{"compound": "Cu2RhAg", "space_group": "P3m1", "method": "PBE", "formation energy per atom [eV atom⁻¹]": 0.13}
{"compound": "cadmium thiogallate (CdGa2S4)", "system": "at 3 GPa", "method": "TASK", "effective mass of electrons [m₀]": 0.31, "experiment": "CdGa2S4 (I-4) at ambient pressure: electron mass = 0.21 m_e (single crystal, along c, 10 K, analysis of measured exciton spectra)"}
{"compound": "TiSi", "space_group": "Fm-3m", "method": "r²SCAN", "remark": "doubtful", "EPC constant λ": 0.212, "electron mean free path at 300 K [nm]": 10.47}
{"compound": "CuRhO2", "space_group": "R-3m", "method": "LDA", "calculated minimum direct band gap [eV]": 0.374}